Q: What does WC give for NbMoCN [P3m1, trigonal] (under biaxial strain of +2.4% in the (0001) plane)?
A: The DOS within ~0.2 eV of EF is 0.407 states/eV per atom.

Q: What does r2SCAN+rVV10 give for NiSe [P42/mmc]?
A: The DOS within ~0.2 eV of EF is 0.541 states/eV per atom and the ⟨vF⟩ is 1.630 10⁵ m/s.

Task: estimate the PBEsol result for Ba2ZrTaO6 [P4/mmm, tetragonal].
Answer: DOS within ~0.2 eV of EF 0.182 states/eV per atom, Hill-averaged shear modulus GH 100.2 GPa, E_Hill 253.1 GPa, C11 359.9 GPa, C12 90.31 GPa and C13 86.32 GPa

Task: estimate the r2SCAN+SOC result for LuBa2Cu3O6 [P4/mmm] (remark: doubtful: the average over energy may be far from the value at the Fermi level itself, and can even change the other way).
Answer: DOS within ~0.4 eV of EF 0.358 states/eV per atom

Task: estimate the PET-MAD-S 1.6 (machine-learned potential) result for AgPF4 [Cmmm, orthorhombic].
Answer: formation energy from the elements -1.58 eV atom⁻¹

Q: What does PBE give for Ga3AlO6 [Cm, monoclinic] (under biaxial strain of +3% in the (001) plane)?
A: The largest O–ligand distance in the first coordination shell is 2.139 Å and the out-of-plane strain normal to (001) is -1.514 %.

Q: What does LDA give for rock-salt ZrN?
A: The volume is 11.6 Å³/atom.
In experiments on ZrN (Fm-3m), the volume is 11.99 Å³/atom (diffraction).

Q: What does SevenNet-l3i5 (machine-learned potential) give for CaSeO4 [F-43m, cubic] (remark: without LO-TO splitting)?
A: The highest optical phonon frequency at Γ is 865 cm-1.

Q: What does PET-OMAD-S (machine-learned potential) give for Ge2Bi2Te5 [Cm, monoclinic] (under biaxial strain of +3% in the (010) plane)?
A: The strain-induced change in total energy is 11.74 meV atom⁻¹ and the average in-plane normal stress (+ tensile, − compressive) is 1.781 GPa.

Q: What does PBE give for NaLaHf2O6 [P4/mmm] (on the lattice of NaLaTi2O6)?
A: The CBM effective mass is 0.54 m_e.

Q: What does PBE give for Ba2SnTiO6 [P4/mmm, tetragonal]?
A: The ρ_calc is 6.414 g/cm3, the average nearest-neighbor distance is 2.192 Å, the unit-cell parameter a is 4.119 Å, the c is 8.197 Å and the average of the 12 shortest interatomic distances from the Ba site is 2.908 Å.

Task: estimate the r2SCAN result for Sn11VO24 [Pmm2, orthorhombic] (lattice fixed to that of Zr11VO24) (remark: doubtful).
Answer: DOS within ~0.4 eV of EF 0.090 states/eV per atom

Task: estimate the LDA result for Sb [Pm-3m, cubic] (remark: doubtful).
Answer: DOS within ~0.4 eV of EF 0.498 states/eV per atom

Task: estimate the rSCAN result for an atomically thin sheet of VSnS2Se2.
Answer: DOS within ~0.2 eV of EF 0.419 states/eV per atom and spin polarisation near the Fermi level 65.85 %

Task: estimate the HSEsol result for HfSiC2 [P3m1, trigonal].
Answer: theoretical smallest valence-to-conduction band gap at the same k-point 1.327 eV

Q: What does PET-OMat-S (machine-learned potential) give for Y3Al4N7 [C2/m, monoclinic]?
A: The min. optical phonon freq. at Γ (imag. as negative) is 84.56 cm-1.

Q: What does PBE+D3(BJ) give for GeSiC2 [R3m, rhombohedral] (under 4.5 GPa pressure)?
A: The volume is 11.5 Å³/atom.

Q: What does vdW-DF give for Sr2LaRuO6 [R-3, rhombohedral] (under biaxial strain of +3% in the (11-20) plane)?
A: The maximum atom-resolved spin moment is 1.952 μ_B.

Q: What does PBEsol give for MgGeN2 [P3m1] (-2.25% biaxial strain in the (0001) plane, other dimensions held) (remark: doubtful)?
A: The smallest first-neighbour distance of nitrogen is 1.763 Å.

Task: estimate the GFN1-xTB (tight binding) result for GeSi3 [R3m, rhombohedral] (under biaxial strain of -1.5% in the (0001) plane).
Answer: min. optical phonon freq. at Γ (imag. as negative) 78.25 cm-1

Task: estimate the PBEsol result for ZnTe5 [Pmna, orthorhombic].
Answer: ρ_calc 7.054 g/cm3, average nearest-neighbor distance 2.906 Å, unit-cell parameter a 7.718 Å, lattice parameter b 6.260 Å, c 6.853 Å and average of the 6 shortest interatomic distances from the Zn site 2.894 Å

Q: What does PET-OMat-S (machine-learned potential) give for CdHF [F-43m, cubic]?
A: The volume is 13.0 Å³/atom.

Q: What does LDA give for Cu3In [P-3m1] (at 4 GPa)?
A: The (V − V0)/V0 is -2.987 %.

Q: What does PBE give for HfN [P63/mmc, hexagonal] (-1.2% [0001] uniaxial strain) (remark: doubtful)?
A: The ⟨vF⟩ is 5.004 10⁵ m/s.

Task: estimate the LDA result for Sn4SeTe7 [Pm, monoclinic].
Answer: theoretical VBM–CBM gap 0.00 eV

Q: What does PBE give for NiO [P63/mmc]?
A: The magnetic moment is 0.83 Bohr magnetons per atom.

Task: estimate the PET-OMat-S (machine-learned potential) result for nickeline (NiAs) [P63/mmc] (+1% biaxial strain in the (10-10) plane).
Answer: volume 14.5 Å³/atom
In the lab, unstrained NiAs (P63/mmc) shows a volume of 14.07 Å³/atom (diffraction).

Task: estimate the PBE result for HfZr3O8 [P2, monoclinic] (remark: doubtful).
Answer: orientationally averaged effective hole mass (harmonic average) 2.707 m_e

Q: What does optB88-vdW give for SrPbRu2O6 [I-42m] (+1% biaxial strain in the (110) plane)?
A: The magnetic moment is 0.29 Bohr magnetons per atom.

Q: What does PBE give for TaSiC2 [P-4m2, tetragonal]?
A: The DOS within ~0.2 eV of EF is 0.529 states/eV per atom and the ⟨vF⟩ is 3.925 10⁵ m/s.

Task: estimate the MACE-MPA-0 (machine-learned potential) result for Ta4HfNbC2N4 [P3m1, trigonal].
Answer: C44 70.71 GPa

Task: estimate the PW91 result for Fe2PtNi [Pmmm] (on the lattice of Fe2PtPd).
Answer: magnetic moment 1.72 Bohr magnetons per atom